Simulation summary

AgSbTe2 (space group R-3m) by PBEsol -> K_0 61 GPa [expt.: AgSbTe2 (Fm-3m): bulk modulus = 45 GPa]
In2GaSb3 (space group I-4m2) by PET-OMAD-S (machine-learned potential) -> K_0 44 GPa
MoSi2-type OsAl2, ε_biax = -0.5% in the (110) plane by PBEsol -> K_0 207 GPa
Lu2VPO8 (space group I-4m2) by PBEsol -> K_0 150 GPa
Li2PdAl (space group F-43m) by PBEsol -> K_0 75 GPa
MoTaW2 (space group P4/mmm) by PET-OMAD-S (machine-learned potential) -> K_0 258 GPa
Al2PSb (space group P-4m2), -2% uniaxial strain parallel to [100] by PBEsol -> K_0 70 GPa
AgPb3 (space group Pm-3m) by PBE -> K_0 46 GPa
epsilon-titanium(II) hydride, 3 GPa by PET-OMAD-S (machine-learned potential) -> K_0 160 GPa [expt.: TiH2 (I4/mmm): bulk modulus = 142 GPa (powder, synchrotron X-ray diffraction to 90 GPa)]
caesium auride (space group Pm-3m), ε_biax = -1% in the (001) plane by PBEsol -> K_0 16 GPa
MgCdGe2O6 (space group R3) by PBEsol -> K_0 167 GPa
LuZnSn (space group F-43m) by PET-OMAD-S (machine-learned potential) -> K_0 64 GPa
rock-salt rubidium fluoride (space group Fm-3m) by PBE -> K_0 25 GPa [expt.: bulk modulus = 26.2 GPa (NaCl structure, 298 K, adiabatic)]
AlB2-type MgB2 (space group P6/mmm) by PBEsol -> K_0 154 GPa [expt.: bulk modulus = 155 GPa (hexagonal MgB2 (AlB2 type), powder, 300 K, synchrotron x-ray diffraction in diamond anvil cell)]
CsLaS2 (space group R-3m) by PET-OMAD-S (machine-learned potential) -> K_0 39 GPa
CsNaF2 (space group P4/mmm) by PBEsol -> K_0 30 GPa